Simulation summary

Experiment gives BaO (Fm-3m) a smallest direct gap of 3.98 eV (NaCl type, single crystal, 2 K, direct gap at X point).
Task: estimate the LDA+SOC result for B1 BaO.
Answer: computed smallest direct gap 1.746 eV

Q: What does DFT (LDA) give for Al3PAs2 in P3m1 (+2% biaxial strain in the (10-10) plane, other dimensions held)?
A: The computed smallest direct gap is 1.662 eV.

Experimentally, GaAs (cubic, F-43m) at ambient pressure has a band gap of 1.35 eV.
Q: What does HSE06@PBE give for zinc-blende GaAs in F-43m (at 8 GPa)?
A: The computed smallest direct gap is 2.094 eV.

Task: estimate the B3PW91 result for rock-salt BaTe in Fm3̄m.
Answer: computed smallest direct gap 3.142 eV

When unstrained SeSr (NaCl type, Fm-3m) is measured, the smallest direct gap is 4.47 eV (single crystal, 2 K, direct gap at X point).
Q: What does WC give for rock-salt SeSr (biaxially strained by +3% in the (001) plane)?
A: The computed smallest direct gap is 2.620 eV.

Q: What does HSE06@PBE give for GaN₂Y in P3m1 (biaxially strained by -2.25% in the (112̄0) plane, cell otherwise fixed)?
A: The computed smallest direct gap is 2.358 eV.

Experimentally, AlP (F-43m) has a smallest direct gap of 3.62 eV (zincblende, 300 K, excitonic gap, photoluminescence).
Q: What does GLLB-SC give for cubic AlP?
A: The computed smallest direct gap is 4.741 eV.

Measurements on BN (hexagonal (layered), P63/mmc) find a smallest direct gap of 6.42 eV (film, 300 K, photocurrent excitation spectroscopy).
Task: estimate the HSE06@PBE result for c-BN (+1.2% uniaxial strain parallel to [001]).
Answer: computed smallest direct gap 10.50 eV

In the lab, AlAs (F-43m) at ambient pressure shows a smallest direct gap of 3.0 eV (approximate).
Task: estimate the GW (G0W0@PBE) result for AlAs (2 GPa).
Answer: computed smallest direct gap 3.185 eV

In experiments on unstrained AlN (P63mc), the band gap is 6.02 eV (298 K, direct).
Task: estimate the LDA (VWN) result for AlN (+1.5% uniaxial deformation along [112̄0], cell otherwise fixed).
Answer: computed smallest direct gap 4.022 eV

Q: What does PBE0@PBE give for AlB₃N₄ in P4̄m2 (biaxially strained by -2.25% in the (100) plane, cell otherwise fixed)?
A: The computed smallest direct gap is 5.294 eV.

Q: What does GW (G0W0@PBE) give for rhombohedral Al₄C₃?
A: The computed smallest direct gap is 2.831 eV.